First-principles data

| crystal | symmetry | case | experimental value | functional | result |
|---|---|---|---|---|---|
| NiAs-type manganese arsenide | - | - | a = 3.71, c = 5.691 Å (NiAs type, 293 K) | GGA-PBE | unit cell dimension a 3.667 Å; c lattice constant 5.502 Å |
| buetschliite (C2CaK2O6) | - | - | bulk modulus = 46.9 GPa (single crystal, 295 K, single-crystal and powder synchrotron XRD in a diamond anvil cell) | HSE06+D3, Reuss's bound, as under hydrostatic pressure | B0 50 GPa |
| AlB2-type zirconium diboride | - | - | shear modulus = 220 GPa (ceramic), Young's modulus = 450 GPa (ceramic), Poisson's ratio = 0.15 (hexagonal), C11 = 567.8 GPa (single crystal, 300 K), C12 = 57 GPa (hexagonal), C13 = 120.5 GPa (single crystal, 300 K) | MS2 | effective isotropic shear modulus μ 246 GPa; Young's modulus (isotropic average) 554 GPa; effective isotropic Poisson ratio 0.128; elastic stiffness coefficient c11 597 GPa; elastic stiffness coefficient c12 54.9 GPa; elastic stiffness coefficient c13 126 GPa |
| uvarovite (Ca3Cr2O12Si3) | - | - | - | BEEF-vdW | spin moment per Cr atom 2.46 μB |
| orthorhombic calcium metagermanate perovskite | - | - | shear modulus = 109 GPa (perovskite, isotropic aggregate) | PBE+D3 | effective isotropic shear modulus μ 104 GPa; Young's modulus (isotropic average) 261 GPa; effective isotropic Poisson ratio 0.252; elastic stiffness coefficient c11 299 GPa; elastic stiffness coefficient c12 110 GPa; elastic stiffness coefficient c13 104 GPa |
| Ag2KS3Sb | P-1 | - | - | GGA-PBEsol | formation energy -0.45 eV atom⁻¹ |
| Ag2Sc | I4/mmm | - | - | GGA-PBE | formation energy -0.31 eV atom⁻¹ |
| GdFeO3-type barium zirconium sulfide | - | - | - | r²SCAN | optical permittivity ε_opt 8.21 |
| cotunnite-type lead bromide | Pnma | structure relaxed with r2SCAN+rVV10 | optical gap = 3.97 eV (8 K, polarized reflectance) | LC-ωPBE | theoretical electronic band gap 8.75 eV |
| AgTi2 | I4/mmm | - | a = 2.95 Å (MoSi2 type (C11b)) | r2SCANh | unit cell dimension a 2.936 Å; c lattice constant 11.835 Å |
| wolframite-type iron tungstate | - | r2SCAN+U relaxed structure | - | LC-ωPBE | theoretical electronic band gap 7.96 eV |
| carbon (C) | Fd-3m | - | zone-centre LO phonon = 39.96 THz (diamond) | RPBE | maximum Gamma-point phonon wavenumber with the LO-TO correction 1278 1/cm |
| Sn3Y5 | P63/mcm | - | a = 8.902, c = 6.536 Å (hexagonal, hP16) | GGA-PBEsol | unit cell dimension a 8.868 Å; c lattice constant 6.477 Å |
| yttrium scandium aluminum garnet (Y3Sc2Al3O12) | Ia-3d | - | volume = 11.55 Å³/atom (diffraction) | r2SCANh | volume 11.7 Å^3/atom |
| inverse spinel magnesium ferrite | Imma | - | - | HSEsol | unit cell dimension a 5.865 Å; b-axis lattice constant 5.871 Å; c lattice constant 8.283 Å |
| Y3Fe5O12 | Ia-3d | - | electronic permittivity = 5 (garnet, approximate value) | PBE0 | optical permittivity ε_opt 4.56 |